| Compound | Space group | Case | Theory | Volume [Å³ per atom] | observed |
|---|---|---|---|---|---|
| Ca4BiTe2Br | I4/mmm, #139 | 2 GPa | DFT (PBEsol) | 29.5 | - |
| Mg3Te2Se | Immm, #71 | - | DFT (LDA) | 24.0 | - |
| Zr3PdAu5Al3 | Imm2, #44 | - | HSEsol+SOC | 17.3 | - |
| YSc3S4 | Pm-3m, #221 | - | PET-OMAD-S (machine-learned potential) | 18.0 | - |
| barium digermanide (BaGe2) | P-3m1, #164 | - | rev-vdW-DF2 | 27.8 | BaGe2 (I41/amd): volume 27.93 Å³/atom (diffraction) |
| RbCuO | Cmcm | - | DFT (PBEsol) | 23.1 | RbCuO (I4/m): volume 22.12 Å³/atom (diffraction) |
| MnAg3S4 | I-42m, #121 | - | DFT (PBEsol) | 20.6 | - |
| AgCu5 | P4/mmm | -1.5% uniaxial strain along [110] | r²SCAN+SOC | 12.4 | - |